DFT results

BiFeCl (Pmn2<sub>1</sub>) | PBEsol | volume: 20.9 Å3/atom
fcc Mg | PBE | volume: 22.9 Å3/atom [lab value: Mg (P63/mmc): volume = 23.24 Å³/atom (diffraction)]
WPt (P4/mmm), -3% uniaxial strain along [110] | PET-OMat-S (machine-learned potential) | volume: 15.5 Å3/atom
WTiO4 (Cmmm), +2.25% uniaxial strain along [001] | PET-OMAD-S (machine-learned potential) | volume: 10.8 Å3/atom
Pb2ZrTiO6 (I4mm) | PBE | volume: 14.1 Å3/atom
GeBi2S2Te2 (I-4m2), at 6 GPa | PBEsol | volume: 24.6 Å3/atom
WRuIrPt (Pmm2) | r2SCAN | volume: 14.6 Å3/atom
AlScIn<sub>2</sub>O<sub>6</sub> (P4/mmm) | PBEsol | volume: 11.4 Å3/atom
alpha-Zr | PBE | volume: 23.3 Å3/atom [lab value: volume = 23.28 Å³/atom (diffraction)]
MoReO<sub>6</sub> (Cmmm), biaxial ε<sub>∥</sub> = -1.5%, (100) plane | PBE | volume: 14.6 Å3/atom
MgCdZn2O4 (Pm) | PBEsol+D3 | volume: 13.2 Å3/atom
Y2InN3 (P-3m1) | PET-OMAD-S (machine-learned potential) | volume: 13.7 Å3/atom
trigonal Se, -0.75% uniaxial deformation along [11-20] | PBEsol+D3(BJ) (remark: doubtful: it relaxed to a cell whose proportions differ from the given one's by over 8%) | volume: 22.1 Å3/atom [lab value: unstrained Se (P3121): volume = 27.26 Å³/atom (diffraction)]
PtNi3Cu2Al4 (P3m1) | PET-OMat-S (machine-learned potential) | volume: 14.0 Å3/atom
Sr2SeCl2 (Ibam) | PBE | volume: 36.4 Å3/atom
moncheite (PtTe<sub>2</sub>), biaxial ε<sub>∥</sub> = +2%, (10-10) plane | PBE+D3(BJ) | volume: 24.8 Å3/atom [lab value: unstrained PtTe2 (P-3m1): volume = 24.43 Å³/atom (diffraction)]